First-principles data

We ran AM05 on Fe2SbBr (R-3m) and found that its density of states N(E) averaged over approximately EF ± 0.2 eV is 1.501 states/eV per atom, its average vF is 1.854 10⁵ m/s, its spin polarisation of the electronic states near the Fermi level is -63.46 % and its highest spin magnetic moment among all atomic sites is 2.453 μ_B. We ran GGA-PBEsol on Ba2O6TaTi (No. 123) (+2.4% biaxial strain parallel to (100)) and found that its density of states N(E) averaged over approximately EF ± 0.2 eV is 0.236 states/eV per atom, its E_strain is 15.97 meV atom⁻¹ and its average in-plane normal stress (+ tensile, − compressive) is 7.872 GPa. When Cu3Pt3SbSn (No. 25) is calculated with GGA-PBEsol, the density of states N(E) averaged over approximately EF ± 0.2 eV is 0.460 states/eV per atom. We ran revPBE on CuSi2Zr (No. 129) and found that its density of states N(E) averaged over approximately EF ± 0.2 eV is 0.408 states/eV per atom. We ran GGA-PBE on Ag2Mo3Pt2W (No. 25) and found that its density of states N(E) averaged over approximately EF ± 0.2 eV is 0.558 states/eV per atom. We ran GGA-PBE on CaNb2O6Pb (No. 38) ([100] axis strained uniaxially by -4.5%) and found that its density of states N(E) averaged over approximately EF ± 0.2 eV is 0.320 states/eV per atom. We ran GGA-PBEsol on C2Cr2TiW (No. 99) ([110] axis strained uniaxially by -0.75%) and found that its density of states N(E) averaged over approximately EF ± 0.2 eV is 0.604 states/eV per atom, its E_strain is 1.168 meV atom⁻¹ and its σ (uniaxial, tension positive) is -4.482 GPa. We ran GGA-PBEsol on GeSi3TaTi3 (No. 6) (strained +3.6% in shear between [100] and [010]) and found that its density of states N(E) averaged over approximately EF ± 0.2 eV is 0.596 states/eV per atom, its E_strain is 4.137 meV atom⁻¹ and its shear stress σs is 2.476 GPa. We ran GGA-PBE on PbPdRuZn (No. 99) (+0.8% biaxial strain parallel to (001)) and found that its density of states N(E) averaged over approximately EF ± 0.2 eV is 0.431 states/eV per atom, its average vF is 4.781 10⁵ m/s, its E_strain is 1.176 meV atom⁻¹ and its average in-plane normal stress (+ tensile, − compressive) is 1.325 GPa. When face-centered cubic Au (+1.6% biaxial strain parallel to (001)) is calculated with LDA, the density of states N(E) averaged over approximately EF ± 0.2 eV is 0.283 states/eV per atom, the average vF is 13.44 10⁵ m/s, the E_strain is 0.874 meV atom⁻¹ and the average in-plane normal stress (+ tensile, − compressive) is 0.638 GPa. When MoN2W (No. 44) (+1.6% biaxial strain parallel to (010)) is calculated with AM05, the density of states N(E) averaged over approximately EF ± 0.2 eV is 0.425 states/eV per atom. When NbMoRuCo (Pmmm) (+1% biaxial strain in the (100) plane, other dimensions held) is calculated with LDA, the density of states N(E) averaged over approximately EF ± 0.2 eV is 1.056 states/eV per atom, the average vF is 4.541 10⁵ m/s, the E_strain is 4.770 meV atom⁻¹ and the average in-plane normal stress (+ tensile, − compressive) is 5.542 GPa. We ran r²SCAN on Ca2BiTaO6 (P4/mmm) (remark: doubtful) and found that its density of states N(E) averaged over approximately EF ± 0.2 eV is 0.099 states/eV per atom. We ran GGA-PBEsol on TaNb2N3 (P-6m2) (+0.75% biaxial strain in the (0001) plane) and found that its density of states N(E) averaged over approximately EF ± 0.2 eV is 0.098 states/eV per atom, its E_strain is 2.772 meV atom⁻¹ and its average in-plane normal stress (+ tensile, − compressive) is 5.742 GPa. When S5TaV (No. 107) (keeping the TaNbS5 lattice) is calculated with revPBE, the density of states N(E) averaged over approximately EF ± 0.2 eV is 0.648 states/eV per atom. We ran r²SCAN on AsGaInN (No. 160) (remark: doubtful) and found that its density of states N(E) averaged over approximately EF ± 0.2 eV is 0.261 states/eV per atom and its average vF is 3.622 10⁵ m/s. We ran LDA+U on CuGaO2 (No. 156) (keeping the CuAlO2 lattice) (remark: doubtful) and found that its density of states N(E) averaged over approximately EF ± 0.2 eV is 0.220 states/eV per atom. We ran rev-vdW-DF2 on HfMoS3Te (No. 156) (+2% biaxial strain parallel to (0001)) and found that its density of states N(E) averaged over approximately EF ± 0.2 eV is 0.281 states/eV per atom, its E_strain is 10.47 meV atom⁻¹ and its average in-plane normal stress (+ tensile, − compressive) is 3.854 GPa. We ran GGA-PBE on BaFe2HfSi2 (No. 99) (-0.8% biaxial strain parallel to (100)) and found that its density of states N(E) averaged over approximately EF ± 0.2 eV is 0.775 states/eV per atom, its E_strain is 1.077 meV atom⁻¹ and its average in-plane normal stress (+ tensile, − compressive) is -1.048 GPa. When AlCo2Fe (No. 123) is calculated with GGA-PBEsol, the density of states N(E) averaged over approximately EF ± 0.2 eV is 0.416 states/eV per atom, the average vF is 3.927 10⁵ m/s, the spin polarisation of the electronic states near the Fermi level is 15.24 % and the highest spin magnetic moment among all atomic sites is 2.684 μ_B. Experimentally, CoFe0.5Al0.5 (Pm-3m) has an ordered moment of 2.68 μB (film, 10 nm, for Fe, 300 K, XMCD sum rules). When Si4Ti3Zr (No. 25) is calculated with GGA-PBE, the density of states N(E) averaged over approximately EF ± 0.2 eV is 0.479 states/eV per atom. When AlCd2Ni (No. 6) is calculated with GGA-PBEsol, the density of states N(E) averaged over approximately EF ± 0.2 eV is 0.418 states/eV per atom. We ran PBEsol+D3(BJ) on Al2AsIn2Sb3 (No. 44) (at 0.5 GPa) and found that its density of states N(E) averaged over approximately EF ± 0.2 eV is 0.477 states/eV per atom. When CuIn4Ni (No. 97) is calculated with GGA-PBEsol (remark: doubtful: the k-mesh, or the interpolation on it, may be too coarse), the density of states N(E) averaged over approximately EF ± 0.2 eV is 0.440 states/eV per atom.